Calculated properties

compound & space group & measured & method & volume [Å³/atom] \\
\hline
scandium tin selenide (Sc2SnSe4) & Cmcm & - & r2SCAN+rVV10 & 24.1 \\
titanium germanide (Ti5Ge3) & I4/mcm & Ti5Ge3 (P63/mcm): volume 16.06 Å³/atom (diffraction) & DFT-r2SCAN & 15.9 \\
B2O3 & Cm & B2O3 (P3121): volume 9.05 Å³/atom (diffraction) & DFT-HSE06 & 15.2 \\
Sn2Cd2Sb3P & C2 & - & r2SCAN+rVV10 & 31.8 \\